{"compound": "Th3P4-type La₃Se₄", "method": "r²SCAN", "V/N [Å^3/atom]": 26.9, "experiment": "volume = 26.45 Å³/atom (diffraction)"}
{"compound": "BaHf(BO3)2", "space_group": "R-3", "method": "DD-RSH-CAM", "calculated band gap energy Eg from DD-RSH-CAM [eV]": 8.72}
{"compound": "monoclinic ZnGa₂GeAsP₃", "space_group": "Cm", "method": "r²SCAN", "calculated energy gap [eV]": 1.47}
{"compound": "tetragonal BaCoGaGe₂", "space_group": "I4mm", "method": "r²SCAN", "bulk modulus [GPa]": 64}
{"compound": "trigonal Hf₅InB₈Bi", "space_group": "P3m1", "method": "r²SCAN", "net spin moment [μB/atom]": 0.00}
{"compound": "triclinic Ca₈Mn₇Si₁₇O₄₈", "space_group": "P1", "method": "r²SCAN+U", "V/N [Å^3/atom]": 11.7}
{"compound": "Pb2Bi25ThAsSe27", "space_group": "Cm", "system": "(001) surface", "method": "RPBE", "DFT (RPBE) adsorption energy for H* [eV]": 0.40, "ΔE_OH* (RPBE) [eV]": 0.43, "ΔE_H* − ΔE_OH* from RPBE [eV]": -0.03}
{"compound": "monoclinic GeO₂", "space_group": "C2/c", "method": "HSE", "calculated minimum direct band gap [eV]": 5.48, "crystal density [g/cm3]": 4.10, "experiment": "GeO2 (phase not stated): density = 4.228 g/cm³ (298 K); GeO2 (rutile, P42/mnm): band gap = 4.6 eV (single crystal, spectroscopic ellipsometry)"}
{"compound": "La4Zn3O9", "space_group": "Pnma", "method": "HSE", "calculated minimum direct band gap [eV]": 3.43}
{"compound": "Sr3CuNb2O9", "space_group": "C2/m", "method": "r²SCAN+U+rVV10", "bulk modulus [GPa]": 154}
{"compound": "La2Ni3PdSb4", "space_group": "P4/nmm", "method": "r²SCAN", "calculated energy gap [eV]": 0.00}
{"compound": "NiPt6Zn2", "space_group": "Amm2", "method": "r²SCAN", "shear elastic modulus [GPa]": 76, "elastic modulus [GPa]": 205}